First-principles data

ZrNbGa (I4/mmm), (100) surface, 7.6 Å film
functional: HSE12s
work function: 3.61 eV

PdAg4Sn, (100)-cut slab, about 9 Å thick (on the ordered crystal's own axes), with Au for the outermost Ag
functional: LDA
work function: 5.26 eV

Ca4La (11-20) surface (R-3m), 5.7 Å film
functional: r²SCAN
work function: 2.84 eV

LaAuAs (11-20) surface (P3m1), 6.6 Å film
functional: HISS
work function: 3.56 eV

BaTiNiAs2 (100) surface (I-4m2), 8.0 Å film
functional: r2SCAN+rVV10
work function: 3.96 eV

CaMnFeGe2 (I-4m2), (100) surface, 3.9 Å film
functional: LDA
work function: 3.70 eV

Ba3Sr2Pt, (100)-cut slab, about 9 Å thick (on the ordered crystal's own axes), with La for the outermost Ba
functional: PBEsol
work function: 2.82 eV

Hf2CrIn (P4/mmm), (110) surface, 9.2 Å film
functional: TASK
remark: doubtful: the cells may be in different spin or electronic states, so their differences needn't come from the stated change
work function: 4.28 eV

NiSi, (001)-cut slab, about 8 Å thick
functional: PBEsol
work function: 4.46 eV

Sc3GeS2 (11-20) surface (P-3m1), 3.7 Å film
functional: HSE06
work function: 3.46 eV

AuZn2Ga (110) surface (P4/mmm), 9.8 Å film
functional: r2SCAN+SOC
work function: 4.36 eV

Bi5Se8 (001) surface (F-43m), 6.0 Å film
functional: HSE06
work function: 5.25 eV

ScPtSn, (10-10)-cut slab, about 8 Å thick, with Cu for the outermost Pt
functional: TM
work function: 4.54 eV

Y3Ir2AgIn3 (10-10) surface (P-62m), 19.7 Å film
functional: PBEsol
work function: 3.41 eV

Co2NiCu3 (11-20) surface (P3m1), 3.7 Å film
functional: PBEsol
work function: 4.57 eV

ordered HfVS2Te1.5Se0.5, 2D slab
functional: PBEsol
remark: doubtful
work function: 5.05 eV

SrSn5 (010) surface (Immm), 13.9 Å film
functional: TASK
remark: doubtful: the k-mesh, or the interpolation on it, may be too coarse
work function: 3.59 eV

Sc3Ru2Ir (P4/mmm), (110) surface, 6.7 Å film
functional: PBEsol
work function: 4.34 eV

ordered Sr1.5Ca0.5Zn (110) surface (P4mm), 10.9 Å film
functional: SOGGA
work function: 2.73 eV

Pt5Ni7 (001) surface (C2/m), 16.4 Å film
functional: PBEsol
work function: 5.26 eV

Y4Ru2Ag (10-11) surface (R-3m), 8.2 Å film
functional: optB88-vdW
work function: 2.63 eV

BaScAs (101) surface (P4/nmm), 7.9 Å film
functional: optB88-vdW
work function: 2.50 eV

Ba2Pt (11-20) surface (R-3m), 11.3 Å film
functional: PBEsol
work function: 2.35 eV

MgZn2 (001) surface (C2/c), 9.6 Å film
functional: LDA
work function: 3.92 eV

La2Mn2CGe2 (C2/m), (010) surface, 6.1 Å film
functional: HISS
remark: doubtful
work function: 3.63 eV

low-temperature triclinic IrTe2 (100) surface, 9.1 Å film
functional: optB88-vdW
work function: 5.05 eV
measured: IrTe2 (P-3m1): work function = 5.3 eV (single crystal, (001) face, 298 K, photoemission secondary-electron edge)

TaOI2, neutral iodine vacancy (site 1 of 2) in a sheet, 32-atom cell
functional: HSE06
remark: doubtful
work function: 3.59 eV

Y4Zn3Al (10-10) surface (R-3m), 4.3 Å film
functional: r²SCAN
work function: 3.22 eV

MgNi6Ga8 (10-11) surface (R-3), 11.2 Å film
functional: r2SCAN-L
work function: 4.50 eV

Y5NiAu4 (101) surface (P4/mmm), 6.9 Å film
functional: AM05
work function: 2.64 eV

Bi2Te3, neutral Bi vacancy (6-fold site) in a sheet, 30-atom cell
functional: r2SCAN+D3(BJ)
remark: doubtful
work function: 4.05 eV

Ba2AgO4 (001) surface (I4/mmm), 6.4 Å film
functional: HSE12s
work function: 3.81 eV